monoclinic C2F6Se (P2_1/m, No. 11) / GW (G0W0@HSE06) / calculated electronic band gap: 6.68 eV
YCu2AlGa (I4mm) / PBEsol / calculated electronic band gap: 0.00 eV
trigonal Bi3TeS2 (P-3m1, No. 164) / M11 / calculated electronic band gap: 2.93 eV
rhombohedral Rb2CaSe2O8 (R-3m, No. 166), cell parameters taken from Rb2PbSe2O8 / DSH / calculated electronic band gap: 8.47 eV
C22H12S2 (P21), at 4 GPa / M06-SX / calculated electronic band gap: 1.98 eV
tetragonal CBrN (P4/nmm, No. 129) / DSH / calculated electronic band gap: 8.90 eV
orthorhombic Ni3Se2 (Cmcm, No. 63) / PBEsol+DMFT / calculated electronic band gap: 0.00 eV
tetragonal TiCr5Ga2 (P-4m2, No. 115), ε_[100] = +1.5%, uniaxial / LDA / calculated electronic band gap: 0.00 eV
Ag2GeS3 (Cc), +3% biaxial strain in the (001) plane, other dimensions held / PBEsol / calculated electronic band gap: 0.16 eV [measured: Ag2GeS3 (Cmc21): optical gap 2.04 eV (extrapolated as for an indirect gap, at an unstated temperature, by diffuse reflectance, on a polycrystalline sample)]
Ba4Cu2S5O (C2/m) / r²SCAN / calculated electronic band gap: 0.36 eV
C5H12Cl2N2Pd (P212121) / HSE06 / calculated electronic band gap: 3.86 eV
trigonal HfMoS3Te (P3m1, No. 156), cell parameters taken from HfZrS3Te / MS-PBEl / calculated electronic band gap: 0.00 eV
Zr5C4O (R-3m) / r²SCAN / calculated electronic band gap: 0.00 eV
tetragonal YCuNiGe2 (I-4m2, No. 119) / LDA / calculated electronic band gap: 0.00 eV
tetragonal Cd3SeTe2 (I4/mmm, No. 139), at 3 gigapascals / WC / calculated electronic band gap: 0.00 eV
orthorhombic Y2ScInN4 (Pmm2, No. 25) / revTPSS / calculated electronic band gap: 0.77 eV
monoclinic TiSeS4 (P2/m, No. 10), -3.6% (100) biaxial strain / PBEsol+DMFT / calculated electronic band gap: 0.35 eV
HfNi6Zn (P-6m2) / HISS / calculated electronic band gap: 0.00 eV
scrutinyite (PbO2), ε_[100] = -0.8%, uniaxial / mBJ (remark: doubtful: so small a gap may close between the k-points) / calculated electronic band gap: 0.05 eV [measured: unstrained PbO2 (β, P42/mnm): optical gap 1.7 eV]
Zn8AlGa (C2/m), -1% biaxial strain in the (001) plane / HISS / calculated electronic band gap: 0.00 eV
monoclinic AgNCO (Cm, No. 8) / HSE06+D3(BJ) / calculated electronic band gap: 3.75 eV
tetragonal InAu2Sb (P4/mmm, No. 123), ε_[100] = +0.5%, uniaxial / HSE06 / calculated electronic band gap: 0.00 eV
CrAu6In (P4/mmm), spins alternating (110) planes / PBEsol / calculated electronic band gap: 0.00 eV
Ni4InSn2Sb (I4/mmm) / HISS / calculated electronic band gap: 0.00 eV